{"compound": "OsSbS", "space_group": "P21/c", "method": "DFT-r2SCAN", "static εr": 24}
{"compound": "tetragonal LiTlHgTe2", "space_group": "I-4m2, #119", "method": "r²SCAN+rVV10", "static εr": 47}
{"compound": "rhombohedral Sb2Se2S", "space_group": "R-3m, #166", "method": "DFT-r2SCAN", "static εr": 121}
{"compound": "AlCl3F6", "space_group": "R-3", "method": "DFT-HSE06", "static εr": 12}
{"compound": "orthorhombic SnICl", "space_group": "Pnma, #62", "method": "r²SCAN+rVV10", "static εr": 39}
{"compound": "hexagonal CaTa4O11", "space_group": "P6_322, #182", "observed": "static permittivity 52.3 (along c, LCR meter)", "method": "DFT-r2SCAN", "static εr": 38}
{"compound": "monoclinic Cs2CuPSe4", "space_group": "C2, #5", "method": "r²SCAN+rVV10", "static εr": 8}
{"compound": "monoclinic vanadium dioxyfluoride", "space_group": "Cc, #9", "method": "r²SCAN+rVV10", "static εr": 31}
{"compound": "monoclinic Ba2LaN2Cl", "space_group": "Pc, #7", "method": "r²SCAN+rVV10", "static εr": 30}
{"compound": "CsHf2Se3F3", "space_group": "P-3", "method": "r²SCAN+rVV10", "static εr": 19}
{"compound": "cubic sodium tetrathiovanadate", "space_group": "I-43m, #217", "method": "r²SCAN+rVV10", "static εr": 12}
{"compound": "BaMg2(PO4)2", "space_group": "P21/c", "method": "DFT-r2SCAN", "static εr": 7}
{"compound": "KAlTe2", "space_group": "I4/mcm", "method": "r²SCAN+rVV10", "static εr": 9}
{"compound": "orthorhombic potassium tetraselenotungstate", "space_group": "Pnma, #62", "method": "r²SCAN+rVV10", "static εr": 9}
{"compound": "Mg2WRe2O12", "space_group": "Pbcn", "method": "DFT-r2SCAN", "static εr": 5}
{"compound": "Co2(CN2)3", "space_group": "R-3c", "method": "DFT-r2SCAN", "static εr": 14}
{"compound": "trigonal LuAg3Sc2S6", "space_group": "P-31m, #162", "method": "r²SCAN+rVV10", "static εr": 23}
{"compound": "orthorhombic Ta3O7F", "space_group": "Pmma, #51", "method": "r²SCAN+rVV10", "static εr": 43}
{"compound": "monoclinic CsRb2I6Br", "space_group": "Cm, #8", "method": "r²SCAN+rVV10", "static εr": 10}
{"compound": "orthorhombic CaHfO3", "space_group": "Pnma", "method": "DFT-r2SCAN", "static εr": 29}
{"compound": "trigonal lead dichloride", "space_group": "P-3m1, #164", "observed": "PbCl2 (Pnma): static permittivity 33.5 (273 K, 0.5-3 MHz)", "method": "r²SCAN+rVV10", "static εr": 20}
{"compound": "Ba2BiScO6", "space_group": "Fm-3m", "method": "DFT-r2SCAN", "static εr": 27}
{"compound": "UGeV2O10", "space_group": "C2/c", "method": "DFT-r2SCAN", "static εr": 21}
{"compound": "monoclinic soda ash", "space_group": "C2/c, #15", "observed": "Na2CO3 (C2/m): static permittivity 8.4 (293 K, anhydrous)", "method": "DFT-r2SCAN", "static εr": 5}
{"compound": "orthorhombic yttrium metaborate", "space_group": "Ibam, #72", "method": "DFT-r2SCAN", "static εr": 8}
{"compound": "rhombohedral AgScS2", "space_group": "R3m, #160", "method": "r²SCAN+rVV10", "static εr": 17}
{"compound": "tetragonal potassium tetraperoxovanadate", "space_group": "I-42m, #121", "method": "r²SCAN+rVV10", "static εr": 8}
{"compound": "beta-zirconium nitride bromide", "method": "r²SCAN+D4", "static εr": 11}
{"compound": "β-GaSe", "space_group": "P63/mmc", "observed": "static permittivity 6.18 (hexagonal, along c)", "method": "r²SCAN+rVV10", "static εr": 9}
{"compound": "cubic cesium hexafluorogermanate", "space_group": "Fm-3m, #225", "method": "DFT-r2SCAN", "static εr": 5}
{"compound": "tetragonal BeC7N2", "space_group": "I-4m2, #119", "method": "DFT-r2SCAN", "static εr": 6}
{"compound": "rhombohedral caesium tantalate", "space_group": "R3m, #160", "method": "DFT-r2SCAN", "static εr": 14}